Crystal; Space group; Case; Theory; Remark; V/N [Å^3/atom]; observed
scandium tantalate (ScTaO4); P-4m2; -; r²SCAN; -; 10.6; -
Rb3CsCl3I; Pm-3m; -1% [110] uniaxial strain; LDA; -; 37.4; -
rhenium (Re); Fm-3m; -; PET-MAD-S 1.6 (machine-learned potential); -; 14.7; Re (P63/mmc): volume 14.71 Å³/atom (diffraction)
rocksalt titanium nitride; -; +3% [001] uniaxial strain; GFN1-xTB (tight binding); -; 9.3; unstrained TiN (Fm-3m): volume 9.49 Å³/atom (diffraction)
zinc platinum arsenide (ZnPtAs2); R3m; -; PET-MAD-S 1.6 (machine-learned potential); -; 21.9; -
zirconium tungsten molybdenum nitride (Zr2WMo3N6); P3m1; +2% equibiaxial strain in (11-20); PBEsol; -; 10.8; -
InGaPAs; Pm; -; PBEsol; -; 24.0; -
CaGe2; P6/mmm; -; MACE-MPA-0 (machine-learned potential); -; 24.0; -
SrGdFe4O7; P21; -; PBE+U; -; 14.2; -
simple cubic antimony; -; initial space group R-3m; r2SCAN+D4; -; 29.0; volume 31.55 Å³/atom (diffraction)
lithium bismuth vanadium oxide (LiBiV2O7); C2; -; PBEsol; -; 13.7; -
BaFe2PAs; I4mm; -1.5% equibiaxial strain in (110); PET-MAD-S 1.6 (machine-learned potential); -; 18.3; -
CdGeO2; P4/nmm; -; r2SCAN+rVV10; -; 14.3; -
TbCoGa5; P4/mmm; +1.2% biaxial strain in the (100) plane; PET-OMat-S (machine-learned potential); -; 17.8; -
SnGeCS; R3m; at 16 GPa; PBEsol; -; 15.8; -
tin germanide (SnGe7); P3m1; +1.5% equibiaxial strain in (0001); PBEsol; -; 24.8; -
CuBS2; I-42d; +0.5% equibiaxial strain in (001); LDA; -; 13.6; -
bismuth (Bi); C2/m; -; PBE; -; 34.7; Bi (R-3m): volume 35.38 Å³/atom (diffraction)
CsRbBi2F8; P2/m; +1% biaxial strain in the (010) plane; CHGNet 0.3.0 (machine-learned potential); -; 19.8; -
HfWC2; R-3m; -1% uniaxial strain along [1-100]; PBE; -; 11.3; -
bismuth cobalt aluminum oxide (Bi2CoAlO6); R3; -; MACE-MPA-0 (machine-learned potential); -; 12.2; -
tantalum vanadium oxide (TaVO5); Pm; -; PBE; -; 13.0; TaVO5 (Pnma): volume 16.19 Å³/atom (diffraction)
hafnium tungsten molybdenum nitride (Hf2WMo3N6); P3m1; -0.8% [0001] uniaxial strain; PBEsol; -; 10.4; -
RuNi3Ge2Si2; Pm; -; PBE; -; 13.5; -
Ca2Cd2O3S; P4/mmm; -; MACE-MPA-0 (machine-learned potential); -; 16.3; -
strontium hafnium lead oxide (Sr2HfPbO6); C2/m; -; MS2; -; 14.2; -
Ag2S; Cmcm; started as Cmc21; MACE-MPA-0+D3(BJ) (machine-learned potential); doubtful: it relaxed to a cell whose proportions differ from the given one's by over 8%; 19.1; Ag2S (P21/c): volume 17.97 Å³/atom (diffraction)
ZrNiSi2; Pmn21; -1.5% biaxial strain in the (100) plane; PBEsol; -; 13.8; -
Cu4Mg4AsP3; P-43m; -; r²SCAN; -; 16.6; -
Zn2SeTe; R3m; -; PBEsol; -; 25.2; -
lead zinc fluoride (Pb2ZnF6); I4/mmm; -; SevenNet-0 (machine-learned potential); -; 14.6; -
Rb2PbCdCl6; P4/mmm; at 1.5 GPa; PET-MAD-S 1.6 (machine-learned potential); -; 30.8; -